DFT results

Crystal	Symmetry	System	Theory	Remark	Result	observed
L12 TiPd3	Pm-3m	on the lattice of TiZn3	WC	-	theoretical bandgap 0.00 eV	-
LaMn2Ge2	I4/mmm	under biaxial strain of -1.5% in the (001) plane	MACE-MPA-0 (machine-learned potential)	-	atomic volume 18.4 Å^3/atom	-
SrNbAsO6	P312	-	PBE	without LO-TO splitting	highest-frequency Γ mode without LO–TO splitting 710 cm^-1	-
MnFeC2O6	R-3	-	PBEsol	-	a-axis length 4.699 Å; c-axis lattice parameter 15.17 Å; calculated density 3.962 g/cm^3; mean distance to the closest neighbouring atom 1.460 Å	-
ordered In0.25Ga0.75Te0.25Se0.75	P3m1	under biaxial strain of +1% in the (0001) plane	PBE+D3(BJ)	-	atomic volume 27.3 Å^3/atom	-
BiSbSeTe2	-	ultrathin sheet, in-plane uniaxial ε = +4.5%, ⊥ shortest lattice translation, other dimensions kept constant	PW91	-	E_vac − E_CBM 4.71 eV	-
wurtzite AlSb	P63mc	-2.25% biaxial strain in the (10-10) plane	LDA	-	strain energy Es 10.87 meV atom⁻¹; half-trace of the in-plane stress tensor (compression negative) -2.781 GPa	-
W4HfCN4	R3m	-	PBEsol	-	calculated density 15.76 g/cm^3; mean distance to the closest neighbouring atom 2.151 Å; a-axis length 3.100 Å; mean bond length between the W site and its 6 nearest neighbours 2.174 Å	-
WN	P6_3mc	-	PBEsol	-	lowest optical phonon frequency at Γ (imaginary shown as negative) 83.34 cm^-1	-
InAl2P3	P3m1	(0001) biaxial strain, ε∥ = -3.6%, ε⊥ = 0	HSE06	-	theoretical bandgap 1.58 eV	-
CdAg	Pm-3m	-	PET-OMat-S (machine-learned potential)	-	atomic volume 19.5 Å^3/atom	volume = 18.46 Å³/atom (diffraction)
VSeTe	-	ultrathin sheet	LDA	-	magnetic moment 0.18 Bohr magnetons per atom	-